Crystal & Space group & Case & Functional & Remark & Result & experiment \\
\hline
Hf2ZrTiSi4 & Pm & - & r2SCAN & - & lattice constant a 5.200 Å; lattice constant b 3.742 Å; lattice constant c 6.822 Å; density 7.612 g/cm³; mean distance to the nearest neighbour 2.556 Å; β of the conventional cell 90.56 ° & - \\
rock-salt columbium carbide & - & - & HISS & - & computed band gap 0.0 eV & band gap = 0 eV (a metal, no gap) \\
Ti3Pb & Pm-3n & - & HSE03 & - & computed band gap 0.0 eV & - \\
Sr2Mg4CuAu & Amm2 & 1 + 1 superlattice & LDA & doubtful: it includes the strain energy of another functional's geometry & formation energy -0.3 eV/atom & - \\
ordered Zr$_{0.5}$Ti$_{0.5}$SiO$_{4}$ & I-4m2, No. 119 & superlattice, 1/1 stacking & HSE06 & - & hole mass (harmonic mean over directions) 2.131 m_e & - \\
AuFeY$_{2}$ & P4/mmm, No. 123 & - & LDA (VWN) & doubtful & magnetic moment 0.0 μB/atom & - \\
Ag$_{2}$PdCdY$_{4}$ & P4/nmm, No. 129 & superlattice, 2/2 stacking & PBEsol & - & computed band gap 0.0 eV & - \\
Sn$_{2}$Co$_{4}$CuMn & P4/mmm, No. 123 & superlattice, 2/2 stacking & SevenNet-l3i5 (machine-learned potential) & - & volume 13 Å³/atom & - \\
SrAuSn2 & Cmcm & - & N12 & - & density of states within about 0.4 eV of the Fermi level 0.361 states/eV per atom & - \\
InNi$_{2}$Cu$_{2}$Y & P-4m2, No. 115 & superlattice, 2/2 stacking & r2SCAN & - & formation energy -0.3 eV/atom & - \\
Hf$_{4}$Y$_{2}$C$_{3}$N$_{3}$ & P2/c, No. 13 & superlattice, 2/2 stacking & r2SCAN & - & density 10.33 g/cm³; mean distance to the nearest neighbour 2.293 Å; lattice constant a 8.221 Å; lattice constant b 6.625 Å; lattice constant c 5.724 Å; β of the conventional cell 90.16 ° & - \\
orthorhombic gallium sesquiselenide & Imm2, No. 44 & - & PBEsol & - & volume 24 Å³/atom & Ga2Se3 (Cc): volume = 24.56 Å³/atom (diffraction) \\
RhSiS & P2$_{1}$/c, No. 14 & - & r2SCAN & - & formation energy -0.6 eV/atom & - \\
ordered Ru$_{2}$Si$_{0.5}$Ge$_{0.5}$ & P2$_{1}$/c, No. 14 & superlattice, 2/2 stacking & MACE-MPA-0 (machine-learned potential) & - & formation energy -0.2 eV/atom & - \\
Bi$_{2}$SnAl$_{2}$ & I4/mmm, No. 139 & - & PET-OMAD-S (machine-learned potential) & - & bulk modulus 55 GPa & - \\
Ag$_{3}$Ti & Pmmn, No. 59 & - & PBEsol+DMFT & - & largest lasting moment of a d shell in the paramagnet 0.539 μB; largest instantaneous moment of a d shell 1.794 μB; mass enhancement of the quasiparticles 1.440 & - \\